Simulation summary

* titanium vanadium oxide (TiVO4) in Pc, +1.5% biaxial strain parallel to (001): LDA density of states N(E) averaged over approximately EF ± 0.4 eV 0.367 states/eV per atom, spin polarization P close to the Fermi level 75.01 %, largest atomic spin magnetic moment 0.887 μ_B
* intermetallic Ti7Ag3Al4 in P4mm, cell parameters taken from Ti7Cu3Al4: PBE density of states N(E) averaged over approximately EF ± 0.4 eV 0.941 states/eV per atom
* WZrTi2Si8 in Amm2: PBEsol density of states N(E) averaged over approximately EF ± 0.4 eV 0.403 states/eV per atom
* GeBiTe2 in P2/m, P2/m-ordered, unlike-pair fraction 67%: PBEsol density of states N(E) averaged over approximately EF ± 0.4 eV 0.441 states/eV per atom, ΔE vs. R-3m order 41.70 meV/atom
* ordered ZrNiGe0.5Si0.5 in Pmn21, cell parameters taken from Ti2Ni2GeSi: PBE (remark: doubtful: the average over energy may be far from the value at the Fermi level itself, and can even change the other way) density of states N(E) averaged over approximately EF ± 0.4 eV 0.410 states/eV per atom
* ordered PtGe0.375Si0.625 in Pm: rSCAN density of states N(E) averaged over approximately EF ± 0.4 eV 0.252 states/eV per atom
* titanium tungsten molybdenum sulfide (TiW2MoS8) in P3m1: optB88-vdW density of states N(E) averaged over approximately EF ± 0.4 eV 0.137 states/eV per atom
* tantalum tungsten aluminum nitride (TaWAl2N4) in P3m1: r2SCAN+rVV10 density of states N(E) averaged over approximately EF ± 0.4 eV 0.467 states/eV per atom
* Ge2Si5C5 in Cm, under an applied pressure of 3 GPa: r²SCAN (remark: doubtful) density of states N(E) averaged over approximately EF ± 0.4 eV 0.107 states/eV per atom
* Pd3Au2CuSn6 in P-3m1: PW91 density of states N(E) averaged over approximately EF ± 0.4 eV 0.404 states/eV per atom
* intermetallic MnCoNi2 in Pmmm: PBE density of states N(E) averaged over approximately EF ± 0.4 eV 1.211 states/eV per atom, largest atomic spin magnetic moment 2.815 μ_B
* NiWO4 in Cmmm, spins alternating (010) planes: rev-vdW-DF2 density of states N(E) averaged over approximately EF ± 0.4 eV 0.314 states/eV per atom, largest atomic spin magnetic moment 1.192 μ_B, relative energy E_rel (FM-initialized state taken as zero) 0.08 meV per Ni atom [experiment: NiWO4 (P2/c): ordered moment 2.25 μB (for Ni, by neutron diffraction, on a single crystal)]
* ordered Hf0.5Zr0.5Mo2N3 in P312, -0.5% biaxial strain parallel to (0001): r²SCAN density of states N(E) averaged over approximately EF ± 0.4 eV 0.296 states/eV per atom, energy relative to the unstrained structure 1.020 meV/atom, average in-plane stress (tensile positive) -3.119 GPa
* hafnium titanium niobium nitride (Hf3Ti2NbN6) in Amm2: LDA density of states N(E) averaged over approximately EF ± 0.4 eV 0.351 states/eV per atom
* hafnium vanadium silicide (HfV4Si3) in I4/mcm: rev-vdW-DF2 density of states N(E) averaged over approximately EF ± 0.4 eV 0.831 states/eV per atom
* vanadium tungsten silicide (V3WSi8) in Immm: LDA density of states N(E) averaged over approximately EF ± 0.4 eV 0.378 states/eV per atom
* spinel nickel cobalt sulfide: LDA (VWN) density of states N(E) averaged over approximately EF ± 0.4 eV 0.520 states/eV per atom
* intermetallic Ir3Ag2Cu in P3m1, cell parameters taken from Co3Ag2Cu: WC density of states N(E) averaged over approximately EF ± 0.4 eV 0.792 states/eV per atom
* niobium molybdenum nitride (Nb5MoN6) in Amm2, [010] axis strained uniaxially by +1%: PBE density of states N(E) averaged over approximately EF ± 0.4 eV 0.232 states/eV per atom, energy relative to the unstrained structure 1.502 meV/atom, uniaxial tensile stress (negative in compression) 4.749 GPa
* lead hafnium niobium oxide (Pb3HfNb2O9) in Cmmm: PBEsol density of states N(E) averaged over approximately EF ± 0.4 eV 0.309 states/eV per atom
* hafnium titanium nickel silicide (Hf2TiNiSi8) in Pm, +4.5% biaxial strain parallel to (001): PBEsol density of states N(E) averaged over approximately EF ± 0.4 eV 0.338 states/eV per atom, energy relative to the unstrained structure 29.28 meV/atom, average in-plane stress (tensile positive) 6.681 GPa
* Li2Ni3SbO8 in R-3m: PBEsol density of states N(E) averaged over approximately EF ± 0.4 eV 0.402 states/eV per atom, spin polarization P close to the Fermi level 87.47 %, largest atomic spin magnetic moment 0.731 μ_B
* ordered GeS1.25Se0.5Te0.25 in Cm, cell parameters taken from Sn4S5Se2Te: rSCAN density of states N(E) averaged over approximately EF ± 0.4 eV 0.267 states/eV per atom
* lithium copper zirconium antimonide (LiCuZr4Sb6) in I-42m, under uniaxial strain of -3% in the [110] direction, other dimensions fixed: PBEsol density of states N(E) averaged over approximately EF ± 0.4 eV 0.555 states/eV per atom, uniaxial tensile stress (negative in compression) -4.245 GPa